DFT results

WReSe4 in #8, +0.8% biaxial strain parallel to (100) | PBE+D3(BJ) | volume: 20 Å³ per atom
ordered Cd0.5Zn0.5Te in #186 | DFT-PBE | calculated smallest direct gap: 0.620 eV
Li3Fe3NbO8 in #166 | DFT-PBE | magnetic moment: 0.9 μB per atom
CoTiNiAl in #47, fixed CoPtNiAl cell | DFT-PBEsol | mean distance to the nearest neighbour: 2.572 Å | mean distance from the Ti site to its 12 nearest neighbours: 2.585 Å
AgInCl4 in C2/m | DFT (LDA) | calculated band gap: 1.6 eV
ordered Ta0.6Nb0.4C in #12, uniaxially strained by -1% along [010] | DFT-r2SCAN | lattice constant a: 10.54 Å | lattice constant b: 3.129 Å | lattice constant c: 7.772 Å | density: 11.76 g/cm³ | mean distance to the nearest neighbour: 2.221 Å | shortest distance from C to its first shell of neighbours: 2.214 Å
K4HgP2 in #166 | DFT (LDA) (remark: without LO-TO splitting) | highest zone-center phonon: 342 cm⁻¹; vs experiment: highest zone-centre phonon 341 cm⁻¹ (powder, far-infrared absorption)
Sb2Se2Te, two-dimensional (2D) nanosheet | DFT-HSE06 | calculated smallest direct gap: 1.397 eV
Cs3CoF6 in #225 | r2SCAN+rVV10 (remark: not the ground state) | volume: 20 Å³ per atom
ordered W0.5Mo0.5Al5 in #149 | DFT-r2SCAN (remark: doubtful: it includes the strain energy of another functional's geometry) | formation energy: -0.2 eV per atom
HfPdNi in #62, 10 GPa | DFT (LDA) | volume: 14 Å³ per atom
ZrTiNi2Si4 in Pm, +1.5% biaxial strain in the (010) plane | DFT (LDA) | volume: 13 Å³ per atom